We ran r²SCAN on L12 NbRu$_{3}$ (+1% axial strain in the [001] direction) and found that its electronic density of states near the Fermi level (within about 0.2 eV) is 1.040 states/eV per atom, its mean carrier speed at the Fermi energy is 5.100 10⁵ m/s, its elastic strain energy is 1.008 meV/atom and its σ$_{uniaxial}$ (tensile > 0) is 2.320 GPa.
We ran vdW-DF-C09 on Pd$_{2}$Zn$_{3}$ [R$\bar{3}$m] and found that its electronic density of states near the Fermi level (within about 0.2 eV) is 0.210 states/eV per atom.
We ran HSE06 on BaZnGa [P6$_{3}$/mmc] and found that its electronic density of states near the Fermi level (within about 0.2 eV) is 0.793 states/eV per atom.
When In3Ga2AlSb6 [P-4m2] is calculated with HSE06, the calculated energy gap is 0.63 eV.
When MgCdAl$_{4}$O$_{8}$ [F$\bar{4}$3m] is calculated with GGA-PBEsol, the V/N is 10.1 Å³ per atom.
We ran SevenNet-0 (machine-learned potential) on Sc$_{6}$Sn$_{2}$N [Fm$\bar{3}$m] and found that its lowest zone-center optical phonon frequency (negative if imaginary) is 60.97 cm-1.
When Al$_{4}$SiO$_{8}$ [C2/m] is calculated with GGA-PBEsol, the V/N is 9.6 Å³ per atom.
When Ga2Al2S2Te3Se [P1] is calculated with r²SCAN, the V/N is 28.2 Å³ per atom.
When ReIr$_{5}$ [Cmmm] ((001) plane strained biaxially by -1.5%) is calculated with PET-OMAD-S (machine-learned potential), the V/N is 13.9 Å³ per atom.
We ran SevenNet-0 (machine-learned potential) on Ca$_{2}$InO$_{3}$F [P4/nmm] and found that its formation enthalpy is -2.52 eV/atom.
When Sc$_{5}$Al$_{3}$N$_{8}$ [P4mm] is calculated with GGA-PBEsol (remark: without LO-TO splitting), the highest Γ-point phonon frequency is 769 cm-1.
We ran r2SCAN+rVV10 on ZnWSe$_{4}$ [C2/c] and found that its V/N is 24.9 Å³ per atom.
When VGeP [P4/nmm] is calculated with N12, the formation enthalpy is -0.49 eV/atom.
When hexagonal PdTe ((0001) plane strained biaxially by +1%) is calculated with r²SCAN, the V/N is 22.0 Å³ per atom. Experiment gives unstrained PdTe (P63/mmc) a volume of 21.17 Å³/atom (diffraction).
When Zn$_{2}$C [P6$_{3}$/mmc] is calculated with TM, the electronic density of states near the Fermi level (within about 0.2 eV) is 0.359 states/eV per atom.
When Mo$_{3}$SnS$_{7}$Se [P3m1] is calculated with r²SCAN (remark: doubtful: it includes the strain energy of another functional's geometry), the formation enthalpy is -0.69 eV/atom.
We ran HSE06 on Mg2Pd3Ga [P-3m1] and found that its electronic density of states near the Fermi level (within about 0.2 eV) is 0.313 states/eV per atom.
When NbAlCo$_{4}$ [F$\bar{4}$3m] is calculated with PBEsol+DMFT, the largest lasting magnetic moment of any d shell in the paramagnetic regime is 0.247 μ_B, the maximum equal-time d-shell moment is 1.743 μ_B and the effective mass enhancement is 1.464.
When PtCu$_{2}$Al [P2/m] is calculated with GGA-PBEsol (remark: without LO-TO splitting), the highest Γ-point phonon frequency is 329 cm-1.
We ran r²SCAN on Zr$_{6}$Cr$_{3}$CuIr$_{2}$ [Cmmm] and found that its calculated density is 9.049 g cm⁻³, its nearest-neighbor distance averaged over all atoms is 2.832 Å, its lattice constant a is 4.623 Å, its unit-cell parameter b is 13.85 Å, its cell parameter along the c axis is 6.600 Å and its mean Cu-site bond distance (CN = 14) is 3.023 Å.
We ran r2SCAN+D3(BJ)+SOC on K5CuSbAs [R3m] and found that its V/N is 32.2 Å³ per atom.
When Mo$_{3}$As [Pm$\bar{3}$n] is calculated with r²SCAN, the calculated density is 10.01 g cm⁻³, the nearest-neighbor distance averaged over all atoms is 2.541 Å, the lattice constant a is 4.937 Å and the mean Mo-site bond distance (CN = 14) is 2.869 Å.
We ran PET-MAD-S 1.6 (machine-learned potential) on K$_{3}$Bi$_{3}$Te$_{2}$SSe$_{3}$ [Cm] and found that its formation enthalpy is -0.86 eV/atom.
When Ga$_{3}$AlN$_{4}$ [P$\bar{4}$3m] (+1.6% axial strain in the [001] direction) is calculated with vdW-DF, the calculated direct band gap is 2.542 eV. When Ga3AlN4 (alloy, P63mc) is measured, the band gap is 3.95 eV (film, 106 nm, 300 K, spectroscopic ellipsometry).